Computed values

tetragonal In₂Y₃ (P4/mbm, tetragonal) | r²SCAN | bulk elastic modulus: 60 GPa
B2 CoFe (110) | r2SCAN+rVV10 | surface energy σ: 2.99 J m⁻²
cubic BiK₂CsO₃ (P2₁3, cubic) | HSE06 | computed smallest direct band-gap energy Eg,dir: 4.59 eV | volumetric mass density: 4.77 g cm⁻³
BIBO (bismuth triborate) | HSE06+D3 | computed E_gap: 5.32 eV; vs experiment: band gap 4.55 eV (single crystal)
monoclinic Al₁₅RuCo₁₅B (Cm, monoclinic) | r²SCAN | total magnetic moment per atom: 0.01 Bohr magnetons per atom
orthorhombic Ru₂Ni₈PrLa (Pmm2, orthorhombic) | r²SCAN | bulk elastic modulus: 147 GPa
cubic CaBa₂H₆ (331) (Fm-3m, cubic) | r²SCAN (remark: perhaps lowered by a distortion) | surface energy σ: 0.15 J m⁻²
monoclinic SnCs₃Po₃ (C2/m, monoclinic) | r2SCAN+rVV10 | formation energy per atom: -0.91 eV per atom
trigonal HfPd₅Mg₆Br₃₆ (P321, trigonal) | r²SCAN | volumetric mass density: 4.40 g cm⁻³ | formation energy ΔEcp relative to the most competing phases: -1 meV/atom | atomisation energy per atom: 2.75 eV per atom
hexagonal Zr₂NS (P6₃/mmc, hexagonal) | r²SCAN | volumetric mass density: 6.33 g cm⁻³ | formation energy ΔEcp relative to the most competing phases: 81 meV/atom | atomisation energy per atom: 6.59 eV per atom | DOS at the Fermi level: 0.38 per eV per atom
monoclinic V₁₆Cr₄AsTe₁₅ (Pm, monoclinic) | r²SCAN | volumetric mass density: 6.40 g cm⁻³ | formation energy ΔEcp relative to the most competing phases: 101 meV/atom | atomisation energy per atom: 3.95 eV per atom | DOS at the Fermi level: 0.22 per eV per atom
orthorhombic VSi₃ (Cmcm, orthorhombic) | r²SCAN | volumetric mass density: 3.95 g cm⁻³ | formation energy ΔEcp relative to the most competing phases: 484 meV/atom | atomisation energy per atom: 4.53 eV per atom | DOS at the Fermi level: 0.58 per eV per atom
Al2SiSe (I-42d) | HSE06 | computed smallest direct band-gap energy Eg,dir: 1.97 eV | computed band gap with SOC: 1.77 eV | volumetric mass density: 2.85 g cm⁻³ | formation energy ΔEcp relative to the most competing phases: 68 meV/atom
hexagonal NaBC (P-6m2, hexagonal) | r²SCAN | total magnetic moment per atom: 0.00 Bohr magnetons per atom
YCo4B4 (P42/nmc), (001) surface | r²SCAN | surface energy σ: 2.26 J m⁻²
Sc2S3 (Fddd) | G₀W₀@r2SCAN, before the exciton | computed Eg (G0W0, no excitonic correction): 2.50 eV
trigonal Sr₄Cs₂Te₅ (P-3m1, trigonal) | r2SCAN+rVV10 | volumetric mass density: 4.63 g cm⁻³ | atomisation energy per atom: 3.72 eV per atom
cubic Sn₂NiF₆ (Pa-3, cubic) | r2SCAN+U | cell volume per atom: 17.2 Å³ per atom
WIr (P2/m), (001) surface | r²SCAN | vacuum work function: 4.61 eV
rhombohedral ThCaSb₂ (R-3m, rhombohedral) | r²SCAN | total magnetic moment per atom: 0.00 Bohr magnetons per atom
cubic ordered Sr₀.₂₅Ca₀.₇₅ (Pm-3m, cubic) | PBEsol | bulk elastic modulus: 16 GPa
Li7RuBi (P3m1) | PBEsol | rigidity modulus: 12 GPa | modulus of elasticity: 32 GPa
monoclinic Bi₂O₅ (21-1) (C2/c, monoclinic) | r2SCAN+rVV10 | surface energy σ: 0.65 J m⁻²
monoclinic AlTi₃Na₇K₂As₈ (C2, monoclinic) | PBEsol | total magnetic moment per atom: 0.00 Bohr magnetons per atom
BiMg3Al5Te9 (P1) | r2SCAN+rVV10 | formation energy per atom: -0.61 eV per atom
monoclinic Ca₉Ge₂S₈ (001) (P2₁/m, monoclinic) | r²SCAN | vacuum work function: 3.14 eV
monoclinic Bi₄O₅F₂ (P2₁, monoclinic) | r²SCAN | computed smallest direct band-gap energy Eg,dir: 3.38 eV
tetragonal PbPt₂₄Ni₆Er (P4/mmm, tetragonal) | r²SCAN (remark: 4f moments left out; the magnetic order is undecided) | total magnetic moment per atom: 0.35 Bohr magnetons per atom
Ti5Re3Ru (P3m1) | r²SCAN | cell volume per atom: 15.1 Å³ per atom
SrPbGaTaO6 (R3) | r²SCAN | total magnetic moment per atom: 0.00 Bohr magnetons per atom
cubic ordered Mg₀.₇₅Cd₀.₂₅Te (P-43m, cubic) | HSE06+D3 | computed smallest direct band-gap energy Eg,dir: 2.90 eV | computed band gap with SOC: 2.61 eV | volumetric mass density: 4.46 g cm⁻³ | formation energy ΔEcp relative to the most competing phases: 53 meV/atom; vs experiment: Mg0.75Cd0.25Te (alloy, F-43m): band gap 2.8 eV (film)
hexagonal Hf₃N (P6₃22, hexagonal) | r²SCAN | cell volume per atom: 17.4 Å³ per atom